## Se (P3$_1$21, No. 152)
PBE results
remark: doubtful: it relaxed to a cell whose proportions differ from the given one's by over 8%
bulk modulus: 9 GPa
expt.: bulk modulus = 14.9 GPa (single crystal, high-pressure single-crystal X-ray diffraction)

## Ba$_3$BPO$_3$ (P6$_3$/mmc, No. 194)
SevenNet-0 (machine-learned potential) results
bulk modulus: 46 GPa

## WMoN$_2$ (Pmm2, No. 25), +1.5% uniaxial strain along [100], other dimensions held
SevenNet-0 (machine-learned potential) results
strain energy per atom: 3.304 meV atom⁻¹
σ$_{uniaxial}$ (tensile > 0): 6.651 GPa

## Al$_4$AsPSb$_2$ (Pm, No. 6), at 1.5 GPa
PBE results
remark: doubtful
total (electronic + ionic) dielectric constant: 12